Computed values

Task: estimate the HSEsol result for rhombohedral ZnMgSe2 in R-3m (+2% (0001) biaxial strain, out-of-plane dimension fixed).
Answer: calculated energy gap 1.1 eV

Q: What does SCAN give for rhombohedral InBNP in R3m?
A: The calculated energy gap is 0.3 eV.

Task: estimate the WC result for AlB2-type YB2 (under biaxial strain of +1.5% in the (10-10) plane).
Answer: calculated energy gap 0.0 eV
Experiment gives unstrained YB2 (P6/mmm) a band gap of 0 eV (metallic, no gap).

Q: What does GW (G0W0@PBEsol) give for GaAs?
A: The calculated energy gap is 1.3 eV.
When it is measured, the band gap is 1.42 eV (300 K, bulk).

Q: What does DFT-r2SCAN give for YScGa2N4 in P4mm (on the lattice of YScIn2N4)?
A: The calculated energy gap is 0.5 eV.

Q: What does DFT-HSE06 give for B1 NaBr (under biaxial strain of -1.5% in the (110) plane)?
A: The calculated energy gap is 5.3 eV.
When unstrained NaBr (NaCl structure, Fm-3m) is measured, the band gap is 7.5 eV.

Q: What does GW (G0W0@PBE) give for cubic Be2C in Fm-3m?
A: The calculated energy gap is 2.0 eV.

Q: What does GW (G0W0@PBEsol) give for 2H-MoSSe (under biaxial strain of +2% in the (0001) plane)?
A: The calculated energy gap is 1.0 eV.
When MoSSe (P3m1) is measured, the optical gap is 1.68 eV (film, 1 layer, photoluminescence).

Q: What does GW (G0W0@PBE) give for GaAl2As3 in P3m1?
A: The calculated energy gap is 1.8 eV.

Q: What does DFT-PBE give for rhombohedral GaF3 in R-3c?
A: The calculated energy gap is 5.0 eV.
When GaF3 (R-3c) is measured, the band gap is 9.6 eV (rhombohedral).

Q: What does HSE06+D3(BJ) give for c-BAs (+3% (001) biaxial strain, out-of-plane dimension fixed)?
A: The calculated energy gap is 1.5 eV.
When unstrained BAs (zincblende, F-43m) is measured, the band gap is 1.82 eV.

Q: What does PBE0@PBE give for tetragonal Al2GaP3 in I-4m2 (under uniaxial strain of +1.6% in the [001] direction) (remark: doubtful: the k-mesh, or the interpolation on it, may be too coarse)?
A: The calculated energy gap is 2.8 eV.

Task: estimate the GW (G0W0@PBE) result for B2 CsBr.
Answer: calculated energy gap 6.7 eV
Experimentally, it has a band gap of 7.3 eV.

Q: What does DFT-HSE06 give for rock-salt PbSe (uniaxial strain ∥ [001]: +3.6%, transverse dimensions constant)?
A: The calculated energy gap is 0.8 eV.
Experimentally, unstrained PbSe (rocksalt, Fm-3m) has a band gap of 0.26 eV (direct).

Task: estimate the SCAN result for rhombohedral HgBr2 in R-3m (in the CdBr2 lattice).
Answer: calculated energy gap 1.9 eV
Experimentally, unstrained HgBr2 (Cmc21) has a band gap of 3.6 eV.

Task: estimate the DFT-PBE result for cubic AlCu2Ru in Fm-3m (in the ZrCu2Al lattice).
Answer: calculated energy gap 0.0 eV